Simulation summary

Calculations on zincblende AlN (+2% (111) biaxial strain) with vdW-DF-C09 yield a calculated minimum vertical band gap of 3.720 eV. Experiment gives AlN (F-43m) a smallest direct gap of 5.93 eV (film, spectroscopic ellipsometry).

With GGA-PBE, we obtain for AlGa2InP4 (Pm, No. 6) a calculated minimum vertical band gap of 1.252 eV.

Calculations on Cd5F5LiO3 (R3m, No. 160) (under biaxial strain of +1% in the (0001) plane, other dimensions fixed) with GGA-PBEsol yield a calculated minimum vertical band gap of 0.865 eV.

Calculations on Cd4Te3Se (P-43m) (+1.8% shear strain between [001] and [110]) with DFT-LDA yield a calculated minimum vertical band gap of 0.387 eV.

With PBEsol+D3, we obtain for GaIn2P3 (I-4m2, No. 119) a calculated minimum vertical band gap of 0.861 eV.

Calculations on Al4HfMgN6 (Cm, No. 8) with PBE0@PBE yield a calculated minimum vertical band gap of 5.910 eV.

With GGA-PBE, we obtain for ZnV2O6 (C2) (+1.5% uniaxial strain along [001]) a calculated minimum vertical band gap of 2.575 eV. As measured, unstrained ZnV2O6 (C2/m) has a smallest direct gap of 2.6 eV (powder, diffuse reflectance).

Calculations on GaNbO6Sr2 (P4/mmm, No. 123) (sheared by +1.2% between the [100] and [001] axes) with GGA-PBEsol yield a calculated minimum vertical band gap of 1.500 eV. Measurements on unstrained GaNbO6Sr2 (I4/m) find a band gap of 3.8 eV (powder, diffuse reflectance).

With HSE06@PBE, we obtain for MgO6Pb2Te (Fm-3m, No. 225) (under biaxial strain of +1% in the (001) plane, other dimensions fixed) a calculated minimum vertical band gap of 3.789 eV.

With BLYP, we obtain for AlGa2P2Sb (P3m1, No. 156) (at the lattice parameters of Ga2AlP2As) (remark: doubtful: the gap is so narrow that the bands may be crossed or inverted) a calculated minimum vertical band gap of 0.032 eV.

Calculations on cinnabar CdTe with optB86b-vdW (remark: doubtful: the gap is so narrow that the bands may be crossed or inverted) yield a calculated minimum vertical band gap of 0.193 eV. In experiments on CdTe (F-43m), the band gap is 1.45 eV (298 K).

Calculations on a two-dimensional structure of Ga4S2SeTe with r²SCAN yield a calculated minimum vertical band gap of 1.831 eV.

With HSEsol, we obtain for anatase O2Ti (I4_1/amd, No. 141) (uniaxially strained by +2% along [110]) a calculated minimum vertical band gap of 3.790 eV. Measurements on unstrained O2Ti (anatase, I41/amd) find a smallest direct gap of 3.5 eV.

Calculations on ordered Sn0.1Si0.9 (I-4m2, No. 119) (uniaxially strained by -0.5% along [001]) with PBE0 yield a calculated minimum vertical band gap of 1.471 eV.

With HSE, we obtain for Pb2SnTiO6 (P4mm) a calculated minimum vertical band gap of 3.484 eV.

With r²SCAN, we obtain for α-NaS (P-62m, No. 189) a calculated minimum vertical band gap of 2.036 eV.

Calculations on K4PbTe3 (I4/mcm, No. 140) (at the lattice parameters of Tl4PbTe3) with PBE0 yield a calculated minimum vertical band gap of 1.967 eV.

Calculations on S2Se4Zr3 (P-3m1, No. 164) (at the lattice parameters of Sn3S2Se4) with rev-vdW-DF2 yield a calculated minimum vertical band gap of 0.706 eV.

With HSE06+D3(BJ), we obtain for ScTaO4 (Pnc2) (+1.6% uniaxial strain along [001], other dimensions held) a calculated minimum vertical band gap of 5.240 eV.

Calculations on cubic perovskite PbSnO3 (Pm-3m) with HSE06@PBE yield a calculated minimum vertical band gap of 4.148 eV. Measurements on PbSnO3 (Fd-3m) find a band gap of 2.8 eV (powder, UV-vis diffuse reflectance).

With DFT-LDA, we obtain for pyrochlore La2O7Ti2 (Fd-3m, No. 227) (uniaxially strained by +1.5% along [110]) a calculated minimum vertical band gap of 2.698 eV. Experimentally, unstrained La2O7Ti2 (monoclinic perovskite, P21) has a band gap of 3.8 eV.

With HSE, we obtain for ordered Sc0.5In0.5N (P4/mmm, No. 123) (uniaxially strained by +2.4% along [110]) a calculated minimum vertical band gap of 1.717 eV.

Calculations on Al5As3InP3 (P1, No. 1) (uniaxially strained by +3.6% along [100]) with rSCAN yield a calculated minimum vertical band gap of 1.985 eV.

Calculations on Cd2MgS4Zn (Pmmm, No. 47) (at a pressure of 9 GPa) with HSE yield a calculated minimum vertical band gap of 1.403 eV.

With HSE03, we obtain for a two-dimensional structure of PtSe4Sn a calculated minimum vertical band gap of 1.772 eV.

With GGA-PBEsol, we obtain for ordered Ge0.5Si0.5O2 (C222_1, No. 20) (uniaxially strained by -1% along [001]) a calculated minimum vertical band gap of 4.330 eV.

Calculations on wurtzite AlAs with HSE03 yield a calculated minimum vertical band gap of 2.256 eV. As measured, AlAs (zincblende, F-43m) has a smallest direct gap of 3.03 eV (300 K, excitonic gap, photoluminescence).

Calculations on SSe5Sn6 (Amm2, No. 38) (-1% (001) biaxial strain) with rev-vdW-DF2 (remark: doubtful: the gap is so narrow that the bands may be crossed or inverted) yield a calculated minimum vertical band gap of 0.022 eV.

With GGA-PBE, we obtain for hexagonal BaBr2 (P-62m, No. 189) a calculated minimum vertical band gap of 3.885 eV.

Calculations on ClCsIK (R3m, No. 160) with GGA-PBE yield a calculated minimum vertical band gap of 3.793 eV.

Calculations on LiLu4AlSe8 (F-43m) (-1.2% biaxial strain in the (110) plane) with GGA-PBE yield a calculated minimum vertical band gap of 0.521 eV.

With GGA-PBEsol, we obtain for a two-dimensional structure of Sc2SeTe2 (uniaxial strain of +3% in the sheet plane, transverse to the shortest primitive vector) a calculated minimum vertical band gap of 0.967 eV.